First-principles data

When neutral $\mathrm{V_{N}}$ (next to 2 Al and 4 Sc) in monoclinic Sc$_{4}$AlN$_{5}$ in No. 12 (supercell size: 30 atoms, reference: pure elements) is calculated with PET-OMat-S+D3(BJ) (machine-learned potential), the E$_{f}$ is 3.78 eV.

When hexagonal Hg in No. 191 is calculated with PBEsol (remark: doubtful), the density of states within about 0.4 eV of the Fermi energy is 0.266 states/eV per atom.

When tetragonal HfGeTi$_{2}$O$_{8}$ in No. 119 is calculated with PBEsol, the volume per atom is 11.5 Å³ per atom.

We ran PBE on neutral $\mathrm{Pb_{i}}$ in trigonal Pb$_{2}$CdS$_{2}$Se in No. 164 (supercell size: 24 atoms, reference: pure elements) (remark: doubtful: it includes the strain energy of another functional's geometry) and found that its E$_{f}$ is 3.64 eV.

When $\mathrm{Si_{Sc}}$ in a sheet of ScTeCl (biaxial strain ε$_{∥}$ = +1%, Si doping level 8.33%) is calculated with PBEsol, the vertical distance between the top and bottom atoms is 3.250 Å, the mean dopant-site bond length (CN = 6) is 2.986 Å and the per-atom area change ΔA/A$_{0}$ is 0.000 %.

When the (11$\bar{2}$0) facet of rhombohedral GeSiCSn in No. 160 (7.5 Å thick layer) is calculated with BLYP, the valence band maximum below the vacuum level is 4.23 eV.

We ran WC on monoclinic Li$_{3}$Ga$_{2}$AlS$_{5}$O in No. 8 and found that its formation energy is -1.25 eV/atom.

We ran PBEsol on the (100) facet of tetragonal RbMnSb in No. 129 (6.9 Å thick layer) (remark: not the ground state) and found that its work function Φ is 2.16 eV.

When neutral $\mathrm{V_{Co}}$ in tetragonal CoNiSi$_{4}$ in No. 123 (-1% biaxial (001) strain, 24-atom supercell, elemental reference states) is calculated with PBEsol, the E$_{f}$ is 3.20 eV.

We ran optB88-vdW on $\mathrm{Br_{Se}}$ (site 2 of 2) in gamma-GaSe in No. 160 (3.85% Br doping, -1.5% biaxial strain in the (0001) plane) and found that its theoretical largest E$_{g}$ near the Fermi energy is 1.122 eV and its theoretical energy gap between occupied and unoccupied states is 0.000 eV. In the lab, undoped GaSe (R3m) shows a band gap of 2.0 eV.

When ZnCd4S4Se in Cm is calculated with PBEsol, the average electron effective mass is 0.11 mₑ.

We ran PBE on neutral $\mathrm{V_{O}}$ (2-fold site) in orthorhombic Ag$_{2}$O$_{3}$ in No. 43 (30-atom supercell, Ag-rich conditions) (remark: doubtful: it includes the strain energy of another functional's geometry) and found that its E$_{f}$ is 0.23 eV.

We ran PBEsol on neutral $\mathrm{V_{Sn}}$ in orthorhombic Ba$_{2}$TiSnO$_{6}$ in No. 38 (supercell of 40 atoms) and found that its net spin magnetisation per cell is 4 μB and its maximum spin magnetic moment on a single atom is 0.295 μB.

We ran PET-OMat-S (machine-learned potential) on the (100) facet of orthorhombic CoPdAs in No. 62 (13.0 Å thick layer) and found that its E$_{surf}$ is 1.27 J m⁻².

When LaYAl2O6 in I-42m is calculated with MACE-MPA-0+D3(BJ) (machine-learned potential), the volume per atom is 10.6 Å³ per atom.

We ran PBEsol on the (11$\bar{2}$0) facet of rhombohedral MnFePtNi in No. 160 (4.0 Å thick layer) (remark: not the ground state) and found that its magnetic moment per atom is 1.91 μB/atom.

We ran PBE on the (101) surface of SrNi2As2 in I4/mmm (7.7 Å film) and found that its theoretical band gap is 0.00 eV. In experiments on bulk SrNi2As2 (I4/mmm), the band gap is 0 eV (a metal, no gap).

When neutral $\mathrm{V_{O}}$ in spinel Zn$_{2}$SnO$_{4}$ in No. 227 (supercell size: 28 atoms, reference: pure elements) is calculated with r²SCAN, the E$_{f}$ is 2.97 eV.

We ran r²SCAN on neutral $\mathrm{V_{Ti}}$ (site 2 of 4) in monoclinic Ti$_{3}$CN$_{2}$ in No. 12 (supercell of 36 atoms) and found that its density of states within about 0.4 eV of the Fermi energy is 0.283 states/eV per atom.

We ran HSE06@PBE on an atomically thin sheet of monoclinic BiSbSeTe$_{2}$ in No. 6 (2-layer slab) and found that its theoretical band gap is 0.67 eV.

When the (110) surface of RbCl in Pm-3m (8.2 Å film) is calculated with PBE+D3(BJ), the electron affinity χ is 1.22 eV. In the lab, RbCl (Fm-3m) shows an electron affinity of 0.5 eV (film, photoelectric yield with synchrotron radiation).

We ran PBE0@PBE on the (010) surface of SnSiO4 in Cmmm (12.9 Å film) and found that its theoretical smallest direct gap is 4.087 eV.

When the (100) facet of orthorhombic HfO$_{2}$ in No. 29 (7.8 Å thick layer) is calculated with r²SCAN, the theoretical smallest direct gap is 4.617 eV. Measurements on bulk HfO2 (monoclinic, P21/c) find a smallest direct gap of 5.61 eV (powder, 300 K, diffuse reflectance).

When the (110) facet of c-BP (6.4 Å thick layer) is calculated with LDA (remark: doubtful: it includes the strain energy of another functional's geometry), the E$_{surf}$ is 2.34 J m⁻².